Task: estimate the r2SCAN result for tetragonal BaIr4Si4 (I4/m).
Answer: ΔE_f -0.83 eV atom⁻¹

Task: estimate the r2SCAN result for B35 CoSn.
Answer: ΔE_f 0.05 eV atom⁻¹
Experimentally, it has a formation enthalpy of -7 kcal/mol (298 K).

Task: estimate the HSE06 result for monoclinic Bi2(SeO3)2(SeO4) (C2/c).
Answer: ΔE_f -0.91 eV atom⁻¹

Task: estimate the r²SCAN+rVV10 result for rhombohedral CaSn3Te4 (R3m).
Answer: ΔE_f -0.69 eV atom⁻¹

Task: estimate the r²SCAN+rVV10 result for rhombohedral antimony chloride oxide (R-3).
Answer: ΔE_f -1.30 eV atom⁻¹
Experimentally, SbOCl (P21/c) has a formation enthalpy of -374 kJ/mol, or -1.292 eV per atom.

Q: What does r²SCAN+rVV10 give for monoclinic BiTe2 (C2/m) (nonmagnetic calculation)?
A: The ΔE_f is -0.18 eV atom⁻¹.

Q: What does r²SCAN+rVV10 give for pyrite-type CdSe2 (Pa-3)?
A: The ΔE_f is -0.47 eV atom⁻¹.

Q: What does r2SCAN give for orthorhombic Zn4Si10O23F2 (P2_12_12)?
A: The ΔE_f is -2.75 eV atom⁻¹.

Q: What does r2SCAN give for ullmannite-type IrSbSe (P213)?
A: The ΔE_f is -0.55 eV atom⁻¹.

Q: What does HSE06 give for orthorhombic Ca3Hf2O7 (Cmc2_1)?
A: The ΔE_f is -3.37 eV atom⁻¹.

Q: What does r2SCAN give for ScV2MoC3H (R3m)?
A: The ΔE_f is -0.51 eV atom⁻¹.

Q: What does r2SCAN give for NiTiTe2 (P-3m1)?
A: The ΔE_f is -0.49 eV atom⁻¹.

Task: estimate the HSE06+D3 result for tetragonal AgGaSi2P4 (I-42m).
Answer: ΔE_f -0.19 eV atom⁻¹

Task: estimate the r²SCAN+U result for rhombohedral BeFeSiO4 (R3).
Answer: ΔE_f -2.63 eV atom⁻¹

Q: What does r²SCAN+D4 give for orthorhombic ScTeI (Pmmn)?
A: The ΔE_f is -1.44 eV atom⁻¹.

Q: What does r2SCAN give for orthorhombic Ba3InP3 (Cmce)?
A: The ΔE_f is -1.13 eV atom⁻¹.

Q: What does r2SCAN give for rhombohedral Sn2SbSe (R-3m)?
A: The ΔE_f is -0.13 eV atom⁻¹.

Q: What does r2SCAN give for tetragonal Ca4TlSn3 (P4/mmm)?
A: The ΔE_f is -0.62 eV atom⁻¹.

Task: estimate the r²SCAN+U result for LaCrO4 (I41/amd).
Answer: ΔE_f -2.79 eV atom⁻¹

Q: What does r2SCAN give for Be5Al6O14 (P21)?
A: The ΔE_f is -3.09 eV atom⁻¹.

Task: estimate the r²SCAN+rVV10 result for monoclinic RuSbAs (P2_1/c).
Answer: ΔE_f -0.36 eV atom⁻¹

Q: What does r2SCAN give for cubic Pb3Re3O11 (Pn-3)?
A: The ΔE_f is -1.51 eV atom⁻¹.

Q: What does r²SCAN+rVV10 give for tetragonal tungsten silicide (I4/mmm)?
A: The ΔE_f is -0.33 eV atom⁻¹.
Experimentally, it has a formation enthalpy of -91.8 kJ/mol, or -0.317 eV/atom.

Q: What does r2SCAN give for hexagonal Mg7In4 (P-6m2)?
A: The ΔE_f is -0.12 eV atom⁻¹.

Q: What does r2SCAN give for hexagonal OsTc7N4 (P6_3/mmc)?
A: The ΔE_f is -0.17 eV atom⁻¹.

Q: What does r²SCAN+rVV10 give for monoclinic Rb3AsTe3 (C2/c)?
A: The ΔE_f is -0.88 eV atom⁻¹.

Task: estimate the r2SCAN result for triclinic Cu3Ta2O8 (P-1).
Answer: ΔE_f -1.98 eV atom⁻¹

Q: What does r2SCAN give for hexagonal ScNb3O6 (P6_322)?
A: The ΔE_f is -2.93 eV atom⁻¹.

Q: What does r2SCAN give for monoclinic ordered Sc2Hf0.5Ti0.5N3 (C2/m)?
A: The ΔE_f is -2.13 eV atom⁻¹.

Q: What does r2SCAN give for alpha-RuP4 (P21/c)?
A: The ΔE_f is -0.51 eV atom⁻¹.

Q: What does r²SCAN+rVV10 give for delafossite copper tantalum nitride (R-3m)?
A: The ΔE_f is -0.74 eV atom⁻¹.

Task: estimate the r2SCAN result for tetragonal Li2CuTaS4 (P-42m).
Answer: ΔE_f -1.13 eV atom⁻¹